## C8H6Cl2HgN4 (P2/c, No. 13)
r2SCAN+rVV10 results
NN C–H separation: 1.08 angstrom
NN C–N separation: 1.33 angstrom
distance between nearest carbon atoms: 1.39 angstrom
NN Hg–N separation: 2.45 angstrom
NN Hg–Cl separation: 2.61 angstrom

## ZrAl8C7 (R-3m, No. 166), (10-14) surface, terminated by a half-occupied layer of Al, with C beneath
r²SCAN results
average surface stress (fxx + fyy)/2 (positive in tension): 0.6 N/m

## Sr2PtIn2 (C2/m, No. 12), (100) surface, In-terminated, with Sr and In beneath
r²SCAN results
average surface stress (fxx + fyy)/2 (positive in tension): -0.1 N/m

## orthorhombic bismuth manganite
r²SCAN results
μ0M: 0.79 T
spin polarization at the Fermi level: 100 %
measured: BiMnO3 (monoclinic distorted perovskite, C2/c): saturation moment per atom 0.784 μB (magnetization)